First-principles data

Compound & Symmetry & Case & lab value & Functional & Remark & Result \\
\hline
ordered SrClBr0.5I0.5(11-20) & R3m & 9.6 Å film & - & PET-MAD-S 1.6 (machine-learned potential) & - & surface energy 0.24 J/m2 \\
Cd2AsP3 & C2 & - & - & DFT-r2SCAN & - & lattice constant a 9.136 Å; lattice constant b 7.678 Å; lattice constant c 4.539 Å \\
2H-WSSe & - & ultrathin sheet, 1 layer & WSSe (alloy, P63/mmc): optical gap 1.77 eV (1 layer, micro-photoluminescence peak) & LDA (VWN) & - & calculated smallest direct gap 1.806 eV \\
SrSbSe2F & P4/nmm & ultrathin sheet, 2 layers & - & PET-MAD-S 1.6+D3(BJ) (machine-learned potential) & - & cleavage energy 0.50 J/m2 \\
rutile TiO2(001) & - & 4.4 Å film & ionisation energy 7.36 eV (single crystal, (001) face, photoelectron spectroscopy) & PBE+U & - & ionization potential 5.27 eV \\
ordered GaP0.5As0.5 & F-43m & neutral P-on-Ga antisite (next to 2 As and 2 P), 32-atom cell, from the pure elements & - & DFT-PBE & doubtful: it includes the strain energy of another functional's geometry & formation energy 2.49 eV \\
SnGeSi(11-20) & P3m1 & 4.2 Å film, hydrogen-capped & - & DFT-PBEsol & - & electron affinity 3.13 eV \\
3R-WS2 & R3m & sheet, 3 layers & - & DFT (LDA) & - & hole mass (harmonic mean over directions) 0.622 m_e \\
Au(111) & Fm-3m & 21.2 Å film & Au (Fm-3m): mean surface energy 1.4 J/m² (solid-vapor) & PBEsol+D3(BJ) & doubtful: it includes the strain energy of another functional's geometry & surface energy 1.76 J/m2 \\
SnSi2(110) & I4/mmm & 11.8 Å film & - & DFT-PBE & doubtful: it includes the strain energy of another functional's geometry & surface energy 0.52 J/m2 \\
Cd3Hg3S2Se4 & P3m1 & neutral Hg vacancy defect (site 2 of 3), 36-atom cell, from the pure elements & - & DFT-r2SCAN & - & formation energy 2.23 eV \\
SnW3O8 & Immm & - & - & DFT-r2SCAN & - & density of states within about 0.4 eV of the Fermi level 0.419 states/eV per atom; highest zone-centre vibration of the computed cell 824.8 cm⁻¹ \\
InAl2Ga3N6 & Cm & - & - & MACE-MPA-0 (machine-learned potential) & - & volume 12.0 Å³/atom \\
SnGe2SeTe2 & P3m1 & B-on-Ge substitution (next to 6 Te), 12.5% B & - & DFT-PBEsol & - & lattice constant a 4.124 Å; lattice constant c 10.60 Å; mean distance from the doped site to its 6 nearest neighbours 2.974 Å; change in volume per atom -0.586 % \\
AlCu & P-6m2 & - & - & DFT (LDA) & - & density of states within about 0.2 eV of the Fermi level 0.243 states/eV per atom; mean Fermi velocity 8.352 10⁵ m/s \\
SnSi2Ge3 & P3m1 & neutral H interstitial, 48-atom cell & - & DFT-r2SCAN & - & largest shift of a host atom 0.626 Å \\
RhCo & P-6m2 & - & - & PET-OMat-S (machine-learned potential) & without LO-TO splitting & highest zone-center phonon 256 cm-1 \\
ordered In0.5Ga0.5S & R3m & ultrathin sheet, 4 layers & - & r2SCAN+rVV10 & - & cleavage energy 0.29 J/m2 \\
Nb3MoS4Se4 & Pm & neutral Se vacancy (site 2 of 4), 24-atom cell & - & PBE+D3(BJ) & doubtful & density of states within about 0.4 eV of the Fermi level 0.556 states/eV per atom \\
Sr2MgWO6 & I4/m & (100) surface, 5.6 Å film & - & DFT-PBE & - & surface energy 0.98 J/m2 \\
Si2CGe & Pmm2 & neutral Ge interstitial, 32-atom cell, from the pure elements & - & DFT-r2SCAN & doubtful: it includes the strain energy of another functional's geometry & formation energy 1.34 eV \\
Hf3ZrSe8 & P-3m1 & sheet, 1 layer & - & DFT (LDA) & - & electron affinity 5.33 eV \\
GaTe & R3m & sheet, 3 layers & - & r2SCAN+D3(BJ) & doubtful & electron affinity 4.08 eV \\
BiSb & P21/m & - & - & PET-OMat-S (machine-learned potential) & - & formation energy 0.01 eV/atom \\
YIr2Si2(100) & I4/mmm & 6.0 Å film & - & DFT (LDA) & - & surface energy 2.44 J/m2 \\
L11 PtCu(10-10) & - & 4.7 Å film & - & DFT-PBE & - & mean distance to the nearest neighbour 2.557 Å; distance between the film's outermost nuclei 3.768 Å; shortest distance between two atoms 2.505 Å \\
Li2AgBi & F-43m & - & - & DFT-r2SCAN & - & density of states within about 0.4 eV of the Fermi level 0.048 states/eV per atom \\
ZnCd2Ga2GeO8 & Cm & - & - & DFT-PBE & doubtful & hole mass (harmonic mean over directions) 2.829 m_e \\
ordered Na0.625Li0.375F & I4/mmm & - & - & SevenNet-0+D3(BJ) (machine-learned potential) & - & formation energy -2.82 eV/atom \\
RhAl & - & (110) thin film, about 8 Å thick, with Fe for the outermost Al & - & DFT-PBE & - & magnetic moment 0.96 μB/atom \\
Au2Cu2InSn3 & P3m1 & - & - & MACE-MPA-0 (machine-learned potential) & - & formation energy -0.12 eV/atom \\
SnGe2N4 & P21/m & - & - & DFT-r2SCAN & - & calculated widest gap near the Fermi level 1.624 eV; calculated gap between filled and empty levels 1.624 eV \\